When MgO2Zn (alloy, P63mc) is measured, the band gap is 4.5 eV (film). Neutral V_O in MgO2Zn (P-4m2, #115) (32-atom simulation cell) was studied in HSE06, where its calculated widest gap near the Fermi level equals 2.972 eV and its calculated gap between filled and empty levels equals 2.972 eV.
The (001) surface of α-cristobalite-like CO2 (P41212) (7.0 Å film) was studied in PBEsol, where its surface energy equals -0.45 J/m2.
Neutral V_Si in ditantalum silicide (I4/mcm, #140) (24-atom cell, Ta-rich growth conditions) was studied in PBEsol, where its formation energy equals 1.82 eV.
MoSSeTe2W (P1, #1) was studied in PBE0@PBE, where its calculated widest gap near the Fermi level equals 1.809 eV and its calculated gap between filled and empty levels equals 1.809 eV.
HfNbO8TiV (Cm, #8) was studied in r2SCAN, where its largest spin moment on one atom equals 1.514 μB and its energy of mixing from HfTiV2O8 and HfTiNb2O8 in the Cm structure equals -57.90 meV/atom.
Bi_S (site 7 of 7) in S7SeW4 (P3m1, #156) (sublattice concentration 1/21) was studied in LDA (remark: doubtful: it includes the strain energy of another functional's geometry), where its substitution energy equals 3.02 eV.
Bi_W (site 1 of 7) in N8TaW7 (Pm, #6) (sublattice concentration 1/14) was studied in PBEsol (remark: doubtful: the cell isn't fully relaxed), where its density of states within about 0.4 eV of the Fermi level equals 0.327 states/eV per atom.
the Al2InSb3(11-20) surface (P3m1, #156) (9.0 Å thick film) was studied in PBE, where its electron affinity equals 3.94 eV.
Ga_W in TaTe4W (P-6m2, #187) (sublattice concentration 1/4) was studied in PET-MAD-S 1.6 (machine-learned potential) (remark: doubtful: it includes the strain energy of another functional's geometry), where its substitution energy equals 1.34 eV.
the O4RuW(100) surface (Cmmm, #65) (13.5 Å thick film) was studied in PBE, where its work function equals 5.57 eV.
Within LDA, AlSi2Y2 (C2/m, #12) (ε_biaxial = +1.5%, strain plane (001)) is found to have a density of states within about 0.4 eV of the Fermi level of 0.442 states/eV per atom.
The (11-20) surface of In2NAs (P3m1) (7.7 Å film) was studied in PBEsol, where its mean distance to the nearest neighbour equals 2.236 Å, its distance between the film's outermost nuclei equals 7.175 Å and its shortest distance between two atoms equals 2.071 Å.